Computed values

CsAgBr₃ (space group C222₁) by r2SCAN => net spin moment 0.00 μB/atom
PbAl₂S₄ (space group I422) by r2SCAN+rVV10 => net spin moment 0.00 μB/atom
Li2BeH4 (space group Fd-3m) by r2SCAN => net spin moment 0.00 μB/atom
(C₄H₄N₂)(C₂N₂S)₂ (space group P1̄) by r2SCAN+D4 => net spin moment 0.00 μB/atom
Ti₂Xe₃F₁₄ (space group P1̄) by r2SCAN+D4 => net spin moment 0.00 μB/atom
PH₂Cl₂ (space group R3m) by r2SCAN+D4 => net spin moment 0.00 μB/atom
lanthanum aluminum germanide (space group I4₁md) by PBE => net spin moment 0.00 μB/atom
Mg₂P₂O₇·2H₂O (space group Imm2) by r2SCAN => net spin moment 0.00 μB/atom
RuPtBe₂ (space group Fm3̄m) by r2SCAN => net spin moment 0.00 μB/atom
LiBr·H2O (space group P2) by r2SCAN+D4 => net spin moment 0.00 μB/atom
Li₂LuScO₄ (space group P2/c) by r2SCAN => net spin moment 0.00 μB/atom
LaAsTe (space group Pnma) by r2SCAN => net spin moment 0.00 μB/atom
Mn₅Ge₂Si (space group Cmcm) by r2SCAN => net spin moment 1.84 μB/atom
potassium hexachloroniobate(IV) (space group P4/mnc) by r2SCAN => net spin moment 0.11 μB/atom
RbBeNbO₄ (space group I4̄) by HSE06 => net spin moment 0.00 μB/atom
Zr₅TiO₂ (space group P2₁) by r2SCAN => net spin moment 0.00 μB/atom
FeTiF8 (space group C2/m) by r2SCAN+U+rVV10 => net spin moment 0.00 μB/atom
Li₄Ni₃FeO₈ (space group C2/m) by r2SCAN => net spin moment 0.00 μB/atom
Ca(OH)Cl·5H₂O (space group C2) by r2SCAN+D3 => net spin moment 0.00 μB/atom
CrGeTe3 (space group R-3) by r2SCAN+rVV10 => net spin moment 0.60 μB/atom; vs measured: saturation moment per atom = 0.6 μB (layered van der Waals honeycomb, single crystal, 2 K, isothermal magnetization)
LuBiO₃ (space group Pnma) by r2SCAN => net spin moment 0.00 μB/atom
KCuF₄ (space group P2₁/c) by r2SCAN => net spin moment 0.00 μB/atom
Mn2Ni2GeSi (space group Pmc21) by r2SCAN => net spin moment 1.05 μB/atom
CoFeS₂ (space group Pccm) by r2SCAN+rVV10 => net spin moment 0.00 μB/atom
K₂MnS₂ (space group Ibam) by PBE => net spin moment 0.00 μB/atom
tungsten difluoride dioxide (space group Pmc2₁) by HSE06+D3 => net spin moment 0.00 μB/atom
CsSrBi (space group P4/nmm) by PBE => net spin moment 0.00 μB/atom
La3Fe2Mo2O12 (space group P1) by r2SCAN (remark: the magnetic order is undecided) => net spin moment 0.37 μB/atom
Mn₄CoGe₄ (space group Pmm2) by r2SCAN => net spin moment 1.51 μB/atom
RbCaSb (space group P4/nmm) by HSE06 => net spin moment 0.00 μB/atom
LiNiCuGe (space group F4̄3m) by r2SCAN => net spin moment 0.00 μB/atom
LaZnI (space group P-3m1) by r2SCAN+rVV10 => net spin moment 0.00 μB/atom